Calculated properties

BAl<sub>4</sub>N<sub>2</sub>As<sub>3</sub> [I-4m2, tetragonal] by PET-OMAD-S (machine-learned potential) -> bulk modulus B<sub>0</sub> 114 GPa
aluminum diboride [P6/mmm, hexagonal] by MS-PBEl -> density of states N(E) averaged over approximately E<sub>F</sub> ± 0.4 eV 0.128 states/eV per atom
ordered CuS<sub>0.5</sub>Te<sub>0.5</sub> [P-4m2, tetragonal], +2.4% biaxial strain in the (100) plane, other dimensions held by SCAN -> calculated E<sub>gap</sub> 0.0 eV
LiO<sub>2</sub>Cl [Cmcm, orthorhombic], at 1 GPa by BEEF-vdW -> lowest ω<sub>opt</sub>(Γ) (< 0 if imaginary) 57.54 cm-1
indium monotelluride [R-3m, rhombohedral] by HSE06+D3(BJ) -> calculated E<sub>gap</sub> 0.9 eV [experiment: InTe (I4/mcm): band gap 0.22 eV (polycrystal, optical absorption)]
CdZn7O8 [P3m1] by r²SCAN (remark: without LO-TO splitting) -> maximum zone-center phonon frequency (no LO-TO splitting) 579 cm-1
LaY2In [P4/mmm] by GGA-PBEsol (remark: without LO-TO splitting) -> maximum zone-center phonon frequency (no LO-TO splitting) 144 cm-1
Sn<sub>2</sub>GeSe<sub>3</sub> [P3m1, trigonal] by r²SCAN -> lowest ω<sub>opt</sub>(Γ) (< 0 if imaginary) 46.55 cm-1
MnTe [Cmc21], -1.2% biaxial strain in the (100) plane by DD-RSH-CAM -> net magnetic moment μ 0.0 μB/atom
MoRu<sub>7</sub> [P-6m2, hexagonal] by HSE -> calculated E<sub>gap</sub> 0.0 eV
Li<sub>2</sub>SrSnSe<sub>4</sub> [I-42m, tetragonal] by r²SCAN -> a 7.041 Å, lattice parameter c 8.297 Å, ρ 4.328 g/cm3, average distance from each atom to its closest neighbor 2.636 Å, average distance between Se and its 3 nearest neighbours 2.577 Å
CdSn<sub>2</sub>Se<sub>2</sub>Te [P3m1, trigonal] by BEEF-vdW -> volume 30 Å3/atom
Mn<sub>3</sub>Te<sub>4</sub> [R-3m, rhombohedral] by vdW-DF-C09 (remark: doubtful: it includes the strain energy of another functional's geometry) -> E<sub>form</sub> 0.1 eV per atom
ordered ZnS<sub>0.25</sub>Se<sub>0.75</sub> [I-42m, tetragonal], +1% uniaxial strain along [001] by GGA-PBEsol -> calculated E<sub>gap</sub> 1.4 eV
HfRuN [P4/nmm] by GGA-PBEsol -> volume 12 Å3/atom
Dy<sub>2</sub>CuAu [Fm-3m, cubic] by PET-OMat-S (machine-learned potential) -> volume 22 Å3/atom